According to r²SCAN+rVV10, Lu₂HgTe₄ (Fd3̄m, No. 227) has a mass density of 7.46 g/cc, a decomposition energy ΔEd (compound minus competing phases) of 19 meV atom⁻¹, a cohesive energy (E_coh) of 3.98 eV/atom and an electronic DOS g(EF) of 0.03 per eV per atom. According to DFT-r2SCAN, Pt2ZrAl (Fm-3m) has a cell volume per atom of 16.8 Å³ per atom. According to PBEsol+DMFT at 600 K with a fixed double counting, paramagnetic, HgPdV₂S₄ (C2/m, No. 12) (double counting: fixed, kelvin: 600) has a gap in the paramagnetic DMFT spectral function of 0.0 eV, a DMFT mass renormalization of 2.4, a DMFT-calculated electronic heat capacity coefficient per f.u. of 38.5 mJ/(mol K²), a largest persistent on-site moment along one axis in the paramagnetic DMFT solution of 1.3 μ_B and a largest unscreened (instantaneous) local moment along one axis within DMFT of 2.15 μ_B. According to DFT-PBE, AlB2-type scandium diboride has a cell volume per atom of 10.0 Å³ per atom. Measurements on it find a volume of 10.08 Å³/atom (diffraction). At the DFT-HSE06 level, Cr₂ThO₄ (I4₁/a, No. 88) shows a total magnetic moment per atom of 0.00 μB/atom. According to r²SCAN+rVV10, BaRhN (P63/mmc) (no spin) has an E_form of -0.57 eV/atom. At the DFT-r2SCAN level, RbMn₂PPo (I4mm, No. 107) shows a mass density of 5.21 g/cc, a decomposition energy ΔEd (compound minus competing phases) of 53 meV atom⁻¹ and a cohesive energy (E_coh) of 3.23 eV/atom. According to DFT-HSE06, SrSn2P2 (R-3m) has a theoretical band gap Eg of 0.06 eV. According to r²SCAN, harmonic, Rb2Pd3S4 (Fmmm) (element: Rb) has an RMS displacement of Rb along one axis at 298 K (r2SCAN) of 0.177 Å. At the DFT-r2SCAN level, Ta₄V₂Ni₃Si₃ (Amm2, No. 38) shows a mass density of 11.15 g/cc, a cohesive energy (E_coh) of 6.30 eV/atom and an electronic DOS g(EF) of 0.668 per eV per atom. At the r²SCAN+U level, FeCrVO₇ (P1, No. 1) shows a largest atomic magnetic moment of 3.94 μ_B, a magnetic polarization J of 0.00 T and an energy change from FM to the most stable non-FM ordering of -8 meV per magnetic atom. According to r²SCAN+U, Y₃Fe₅O₁₂ garnet has a total magnetic moment per atom of 0.25 μB/atom. In experiments on Y3Fe5O12 (Ia-3d), the saturation moment per atom is 0.25 μB (garnet, approximate value).